{"formula": "wurtzite InAs", "sg": "P63mc", "experiment": "InAs (F-43m): volume = 27.79 Å³/atom (diffraction)", "xc": "DFT (PBEsol)", "volume [Å³/atom]": 28.1}
{"formula": "tetragonal V₃Rh₂Pt intermetallic", "sg": "P4/mmm, No. 123", "xc": "SevenNet-0 (machine-learned potential)", "bulk modulus [GPa]": 240}
{"formula": "SnSiGe2", "sg": "Pmm2", "case": "at 1.5 GPa", "xc": "HSEsol", "volume [Å³/atom]": 23.9}
{"formula": "TiZr2MoN4", "sg": "P3m1", "case": "on the lattice of TiNb2MoN4", "xc": "vdW-DF-cx", "net moment [μB/atom]": 0.03}
{"formula": "cubic In₄AsP₃", "sg": "Pm-3m, No. 221", "case": "+1% uniaxial strain parallel to [110]", "xc": "PET-OMat-S (machine-learned potential)", "remark": "without LO-TO splitting", "top optical phonon [cm-1]": 220}
{"formula": "AgCu2I4", "sg": "I-4", "xc": "DFT (r2SCAN)", "density of states within about 0.2 eV of the Fermi level [states/eV per atom]": 0.796}
{"formula": "orthorhombic SnGeO₄", "sg": "Cmmm, No. 65", "xc": "hybrid DFT (HSE06)", "calculated smallest direct gap [eV]": 3.054}
{"formula": "tetragonal Ta₈Ir intermetallic", "sg": "I4/mmm, No. 139", "case": "keeping the V₈Ir lattice", "xc": "SevenNet-l3i5 (machine-learned potential)", "remark": "without LO-TO splitting", "top optical phonon [cm-1]": 218}